Simulation summary

formula, symmetry, case, functional, result, measured
SrAu2, P6/mmm, -, DFT (r2SCAN), bulk elastic modulus 59 GPa, -
cubic LuNiZn4, "F-43m, #216", in the unit cell of LuRuZn4, HISS, calculated bandgap 0.00 eV, -
tetragonal Co4Ni3, "I4/mmm, #139", -, DFT (r2SCAN), stiffness matrix element C13 167.3 GPa; stiffness matrix element C33 297.4 GPa; stiffness matrix element C44 151.3 GPa; maximum spin magnetic moment on a single atom 1.964 Bohr magnetons; Poisson's ratio (Hill) 0.287; longitudinal sound velocity vl (polycrystalline) 6.265 km/s, -
rhombohedral Sn5Si8C, "R3m, #160", -, DFT-LDA, ΔEf 0.40 eV per atom, -
tetragonal Mg4VO5, "I4/m, #87", uud state, PBEsol+SOC, maximum spin magnetic moment on a single atom 2.510 Bohr magnetons; largest orbital moment magnitude on any atom 0.031 Bohr magnetons; energy with respect to the calculation started from parallel spins -63.60 meV per V atom, -
IrCuS4, P2/m, -, PET-MAD-S 1.6 (machine-learned potential), min. optical phonon freq. at Γ (imag. as negative) 91.86 cm-1, -
trigonal Ni3CuAl2, "P3m1, #156", +2.4% (11-20) biaxial strain, DFT (r2SCAN), strain perpendicular to the (11-20) plane -1.762 %, -
hexagonal CaPtO3, "P6322, #182", -, hybrid DFT (HSE06), volume 13.8 Å3/atom, CaPtO3 (Cmcm): volume 11.40 Å³/atom (diffraction)